Simulation summary

r²SCAN predicts that NiBiO4 [I41md] has a magnetic moment of 0.2 μB per atom.
r²SCAN predicts that Sc5Sn3 [P63/mcm] has a magnetic moment of 0.0 μB per atom.
r²SCAN predicts that Ru3Sc3SiP2 [P-62m] has a magnetic moment of 0.0 μB per atom.
HSE06 gives VGaO4 [P2/c] a magnetic moment of 0.0 μB per atom.
HSE06 predicts that CdZn7O8 [Cm] has a magnetic moment of 0.0 μB per atom.
r2SCAN+rVV10 gives SnHgCs2Te4 [I-42m] a magnetic moment of 0.0 μB per atom.
OFR2 gives Zr7N8 [P-1] a magnetic moment of 0.0 μB per atom.
r2SCAN+rVV10 predicts that HfTeSe [P21/m] has a magnetic moment of 0.0 μB per atom.
PBEsol predicts that PdSr [Cmcm] has a magnetic moment of 0.0 μB per atom.
r²SCAN gives Pt8Cu [I4/mmm] a magnetic moment of 0.0 μB per atom.
r²SCAN predicts that Ni2Fe [I41/amd] has a magnetic moment of 1.5 μB per atom. Experiment gives Ni2Fe (alloy, Fm-3m) a saturation moment per atom of 1.444 μB (2 K, SQUID).
r2SCAN+rVV10 predicts that PdTaCu2Te4 [P-42m] has a magnetic moment of 0.0 μB per atom.
r²SCAN gives monoclinic Li2CO3 a magnetic moment of 0.0 μB per atom.
r²SCAN gives Pt8Lu [I4/mmm] a magnetic moment of 0.0 μB per atom.
r²SCAN predicts that Mg5Ca3Si8O24 [P1] has a magnetic moment of 0.0 μB per atom.
r2SCAN+U+rVV10 predicts that CuC4H4O4·H2O [Pmn21] (remark: the magnetic order is undecided) has a magnetic moment of 0.1 μB per atom.